DFT results

We ran PET-OMat-S (machine-learned potential) on Pb4 Pt1 S2 Se3 in R3m, No. 160 and found that its lowest zone-center optical phonon frequency (negative if imaginary) is 19.23 cm^-1.
We ran HSEsol on LaAgO2 in P63/mmc and found that its calculated minimum vertical band gap is 4.165 eV.
When As3 Ba7 N2 in I4/mmm, No. 139 is calculated with DFT (PBEsol), the average volume per atom is 31.3 Å3/atom.
We ran optB86b-vdW on Be1 Mg1 S4 Zn2 in I-42m, No. 121 (remark: doubtful: it includes the strain energy of another functional's geometry) and found that its enthalpy of formation is -1.14 eV/atom.
When Cu3 S4 Zr1 in P-43m, No. 215 ((001) plane strained biaxially by -1.5%) is calculated with DFT (r2SCAN), the electronic density of states near the Fermi level (within about 0.2 eV) is 0.991 states/eV per atom, the energy difference ΔE with respect to the unstrained lattice is 2.870 meV per atom and the mean in-plane normal stress in the tension-positive convention is -1.394 GPa.
When ordered Mg₀.₂₅Cd₀.₂₅Hg₀.₅Se in I-42m, No. 121 is calculated with HSE12s, the calculated electronic band gap is 1.21 eV.
We ran optPBE-vdW on Ga2 In1 Se3 in C2/m, No. 12 and found that its calculated electronic band gap is 0.93 eV.
When Fe6 Ga1 Ta1 in P4/mmm, No. 123 (+1.5% [001] uniaxial strain) is calculated with DFT (PBEsol), the electronic density of states near the Fermi level (within about 0.2 eV) is 0.705 states/eV per atom, the spin polarization near the Fermi level is -46.68 %, the maximum atom-resolved spin moment is 2.108 Bohr magnetons, the energy difference ΔE with respect to the unstrained lattice is 0.954 meV per atom and the axial stress under uniaxial loading (tensile positive) is 2.069 GPa.
We ran DFT (PBEsol) on MnFe2Co4Pt2 in P3m1 and found that its average volume per atom is 12.1 Å3/atom.
We ran DFT (PBEsol) on C4 Cr1 Hf1 Zr2 in P1, No. 1 (P1 ordering) and found that its magnetic moment is 0.17 μ_B/atom.
We ran DFT (r2SCAN) on Cs2NaIrCl6 in Fm-3m (on the lattice of Cs2AgIrCl6) and found that its orientationally averaged effective hole mass (harmonic average) is 2.722 m0.
When C1 Ti1 in Cmmm, No. 65 is calculated with DFT (r2SCAN), the average volume per atom is 10.6 Å3/atom. Experimentally, C1 Ti1 (Fm-3m) has a volume of 10.13 Å³/atom (diffraction).
When SrCaMgPAs in Cmc21 (+2.4% biaxial strain in the (100) plane) is calculated with DD-PBE0, the calculated minimum vertical band gap is 1.932 eV.
When Hg1 Se3 Te3 Zn5 in P3m1, No. 156 (under +6.75% shear between [11-20] and [1-100]) is calculated with GLLB-SC, the calculated minimum vertical band gap is 0.461 eV.
When Al2Si2O7 in Fd-3m is calculated with rigid-ion Morse (force field), the average volume per atom is 8.6 Å3/atom.
We ran DFT (r2SCAN) on ordered Ba₀.₂₅Ca₀.₇₅O₃ in C2, No. 5 and found that its density is 3.486 g/cm^3, its average nearest-neighbor distance ⟨dNN⟩ is 1.703 Å, its unit-cell edge length a is 13.19 Å, its length of lattice vector b is 6.081 Å, its lattice parameter c is 5.977 Å and its cell angle beta (conventional cell) is 116.7 deg.